Calculated properties

| Compound | Symmetry | Case | expt. | Method | Remark | Result |
|---|---|---|---|---|---|---|
| NiInCu | I4mm | at 3 GPa | - | PET-OMAD-S (machine-learned potential) | - | atomic volume 13.6 Å^3/atom |
| Ge | P43212 | - | - | GFN1-xTB (tight binding) | - | energy relative to the lonsdaleite phase 144.0 meV/atom |
| PtS | P42/mmc | +2% biaxial (001) strain at constant perpendicular cell length | - | GFN1-xTB (tight binding) | doubtful: it relaxed to a cell whose proportions differ from the given one's by over 8% | lowest ω_opt(Γ) (< 0 if imaginary) 75.60 1/cm |
| Sn2CSi | R3m | (0001) plane strained biaxially by -1% | - | PBE | - | atomic volume 21.5 Å^3/atom |
| MgInGaO4 | Imma | - | - | MACE-MPA-0 (machine-learned potential) | - | lowest ω_opt(Γ) (< 0 if imaginary) 87.76 1/cm |
| ScTaS2 | P-3m1 | - | - | SevenNet-l3i5 (machine-learned potential) | - | lowest ω_opt(Γ) (< 0 if imaginary) 119.6 1/cm |
| TaWB2 | R-3m | - | - | PBE | - | E_f -0.43 eV/atom |
| SrCl2 | Pnnm | at the lattice parameters of CaCl2 | - | PET-OMAD-S (machine-learned potential) | - | lowest ω_opt(Γ) (< 0 if imaginary) -36.93 1/cm |
| WGe2SiO8 | Immm | - | - | PBE | - | DOS near EF (about ±0.4 eV) 0.231 states/eV per atom |
| Li4NiF7 | F-43m | - | - | r2SCAN | - | net spin moment 0.20 Bohr magnetons per atom |
| MgCd2S3 | Cmc21 | - | - | HSEsol | - | calculated direct band gap 2.741 eV |
| MgCd2SeTe2 | Cm | uniaxial [010] strain of +3% | - | PBEsol | - | lattice constant a 14.79 angstrom; cell length b 4.621 angstrom; lattice parameter c 6.170 angstrom; crystal density 5.054 g/cm3; average nearest-neighbor distance 2.675 angstrom; smallest first-neighbour distance of magnesium 2.563 angstrom |
| K3Ta2NbO9 | P4/mmm | +1% biaxial strain in the (110) plane | - | HSE06@PBE | - | calculated band-gap energy 3.45 eV |
| Hf3C2N | C2/m | (010) plane strained biaxially by +0.75% | - | r2SCAN | - | DOS near EF (about ±0.4 eV) 0.177 states/eV per atom; ΔE vs. the undeformed cell 2.476 meV/atom; mean biaxial stress (tension positive) 4.458 GPa |
| inverse perovskite Ba3PbO | - | - | - | optB88-vdW | - | longitudinal acoustic velocity (polycrystalline average) 3.446 km s⁻¹; transverse sound velocity vt of the polycrystalline aggregate 2.068 km s⁻¹; elastic Debye temperature θD 211.5 K |
| WMoTe4 | P-6m2 | - | - | rev-vdW-DF2 | without LO-TO splitting | ω_max(Γ) 282 1/cm |
| Au10SnBi | C2 | - | - | PBE | - | atomic volume 19.4 Å^3/atom |
| SnMoS4 | P3m1 | - | - | rev-vdW-DF2 | - | atomic volume 20.4 Å^3/atom |
| Zn2PCl | - | 2D sheet | - | PBEsol | - | average nearest-neighbor distance 2.325 angstrom; height difference Δz between the highest and lowest atoms 3.476 angstrom; lattice constant a 3.920 angstrom; avg. NN distance at the Cl site (3 neighbors) 2.533 angstrom |
| ilmenite-type MnSnO3 | - | - | - | TPSS | - | maximum local spin moment 4.424 μ_B |
| Cu2O | Pn-3m | - | C11 121 GPa, C12 105 GPa (cuprite, simple cubic, quoted earlier experiment), C44 12.1 GPa (pulse-echo) | revPBE | - | elastic tensor component C11 111.6 GPa; elastic tensor component C12 100.6 GPa; elastic tensor component C44 -0.51 GPa |
| Pb3ZrTi2O9 | P4mm | - | - | PBEsol | - | directionally averaged hole effective mass (harmonic mean) 0.499 m_0 |
| CoNi2Si6 | Immm | - | - | r2SCAN | - | DOS near EF (about ±0.2 eV) 0.121 states/eV per atom |
| Mn2CoNiP2 | P21/m | - | - | PBEsol | - | lattice constant a 5.779 angstrom; cell length b 3.410 angstrom; lattice parameter c 6.618 angstrom; crystal density 7.370 g/cm3; average nearest-neighbor distance 2.219 angstrom; conventional-cell β 90.44 ° |